Simulation summary

rock-salt PbSe (Fm-3m)
functional: r2SCAN
calculated VBM–CBM gap: 0.66 eV
experiment: band gap = 0.27 eV (halite)

C<sub>3</sub>Ge<sub>2</sub>Si<sub>4</sub>Zr (R3m, No. 160)
functional: r2SCAN
calculated VBM–CBM gap: 0.00 eV

BaPb2As2O8 (P1), +2% biaxial strain in the (010) plane
functional: PBE0@PBE
calculated VBM–CBM gap: 5.39 eV

InN<sub>2</sub>Sc (R-3m, No. 166), uniaxially strained by +3% along [0001]
functional: HSEsol+SOC
calculated VBM–CBM gap: 2.66 eV

GeN<sub>2</sub>OSi (Cc, No. 9)
functional: HSE06@PBE
calculated VBM–CBM gap: 5.42 eV

NiAs-type IrSn
functional: RPBE
calculated VBM–CBM gap: 0.00 eV

GaTe<sub>2</sub>Tl, sheet
functional: HSE06
calculated VBM–CBM gap: 1.28 eV

HfZrO4 (P-4m2), +2% uniaxial strain along [110]
functional: HSE06@PBE
calculated VBM–CBM gap: 6.11 eV

Hg<sub>7</sub>Pd (Pmm2, No. 25)
functional: PW91
calculated VBM–CBM gap: 0.00 eV

K5SnAs3 (P21/c), +1% biaxial strain in the (001) plane, other dimensions held
functional: HSE06@PBE
calculated VBM–CBM gap: 1.20 eV

Co<sub>3</sub>Ni<sub>2</sub>Ru (Pmmm, No. 47)
functional: WC
calculated VBM–CBM gap: 0.00 eV

K3Mo2O7Cl (P63/mmc)
functional: AM05
calculated VBM–CBM gap: 3.16 eV

NbSe<sub>6</sub>Sr<sub>2</sub>Ti (P-3m1, No. 164)
functional: PBE
calculated VBM–CBM gap: 0.00 eV

NbO<sub>4</sub>Y (P2/c, No. 13), initial symmetry P2/c
functional: mBJ
calculated VBM–CBM gap: 4.19 eV
experiment: NbO4Y (C2/c): optical gap = 4.4 eV (luminescence excitation spectrum)

GeHfO<sub>4</sub> (P-4m2, No. 115)
functional: GW (G₀W₀@PBE)
calculated VBM–CBM gap: 2.43 eV

MnO (P4<sub>2</sub>/mmc, No. 131)
functional: HSE06
remark: not the ground state
calculated VBM–CBM gap: 0.00 eV
experiment: MnO (Fm-3m): band gap = 3.6 eV

Zn2STe (P3m1), P3m1 order with 25% unlike pairs
functional: r2SCANh
calculated VBM–CBM gap: 1.38 eV
experiment: ZnS0.5Te0.5 (alloy): band gap = 2.36 eV

GeSi2 (Cm)
functional: optB86b-vdW
calculated VBM–CBM gap: 0.48 eV

MoS<sub>4</sub>W, sheet, biaxially strained in plane by +0.5%
functional: PBEsol
calculated VBM–CBM gap: 1.53 eV

YSc2Ga3N6 (C2)
functional: GLLB-SC
calculated VBM–CBM gap: 3.13 eV

Ba<sub>2</sub>O<sub>6</sub>TiZr (Fm-3m, No. 225), at p = 5 GPa
functional: r2SCAN0
calculated VBM–CBM gap: 4.96 eV
experiment: Ba2O6TiZr (alloy, Pm-3m) at ambient pressure: band gap = 3.3 eV (diffuse reflectance)

PtSe<sub>4</sub>W (Pmn2<sub>1</sub>, No. 31), lattice parameters set to WSnSe<sub>4</sub> values
functional: rev-vdW-DF2
calculated VBM–CBM gap: 0.00 eV

CdPb<sub>5</sub>Te<sub>6</sub> (C2/m, No. 12), uniaxially strained by -1% along [100]
functional: LDA
calculated VBM–CBM gap: 0.17 eV

matlockite (PbFCl) (P4/nmm), at 2 GPa
functional: HSE06@PBE
calculated VBM–CBM gap: 4.44 eV
experiment: PbFCl (P4/nmm) at ambient pressure: band gap = 5.2 eV (single crystal, reflection spectroscopy)